First-principles data

compound  symmetry  system  functional  average volume per atom [Å³/atom]  expt.
TiNbC2  P4/mmm  -  GGA-PBEsol  10  -
TiSiC2  P3m1  -  r²SCAN  12  -
vacancy-ordered double perovskite rubidium hexabromostannate(IV)  Fm-3m, cubic  -  r²SCAN  35  -
2H-LiNbS2  P63/mmc  at 3 GPa  GGA-PBEsol  15  LiNbS2 (P63/mmc) at ambient pressure: volume 15.49 Å³/atom (diffraction)
B2 CuPd  -  -  r²SCAN  13  volume 13.34 Å³/atom (diffraction)
NaInS2 (sodium indium sulfide)  R-3m, rhombohedral  -  DFT-LDA  20  volume 20.76 Å³/atom (diffraction)
dolomite CaMgC2O6  R-3, rhombohedral  -  DFT-LDA  10  volume 10.72 Å³/atom (diffraction)
galena (lead monosulfide)  Fm-3m, cubic  (111)-plane biaxial strain: -1.5%  PW91  27  unstrained PbS (Fm-3m): volume 25.86 Å³/atom (120 K, diffraction)